Computed values

With r2SCAN, we obtain for Ag2GeTe2S (Cmc21) a volume per atom of 28 Å3/atom.
Calculations on the (103) surface of TiHf$_2$N (Immm, No. 71) with r2SCAN yield a ΔE_F* (r2SCAN) of -2.642 eV.
With r2SCAN+rVV10, we obtain for InSbS$_4$ (P2/m, No. 10) a D$_{calc}$ of 4.39 g/cm³, a formation energy ΔE$_{cp}$ relative to the most competing phases of 68 meV per atom and an E$_{coh}$ of 3.33 eV per atom.
Calculations on GaTcSc$_4$ (P2$_1$/m, No. 11) with r2SCAN yield a degree of elongation of the equilibrium particle shape of 1.12, a Wulff shape flatness of 1.042, a surface area fraction of the dominant form on the equilibrium crystal shape of 17 %, an area-weighted mean surface energy from the Wulff construction of 1.44 J m⁻², a 5 nm particle formation energy of -0.154 eV per atom and a sphericity of the equilibrium crystal shape of 0.96.
With r2SCAN, we obtain for CuIn3P2S2 (P-4m2) a volume per atom of 23 Å3/atom.
Calculations on α-calcium difluoride with r2SCAN yield a shear modulus of 44 GPa and a tensile modulus of 114 GPa. Experiment gives it a shear modulus of 42 GPa (cubic, 293 K, polycrystal average from single-crystal data) and a Young's modulus of 110 GPa.
With r2SCAN+rVV10, we obtain for alpha-CsSO2F (Pnma) a magnetic moment per atom of 0.0 μB per atom.
With r2SCAN, we obtain for In$_2$Ti$_6$O (C2/m, No. 12) a formation energy per atom of -0.8 eV per atom.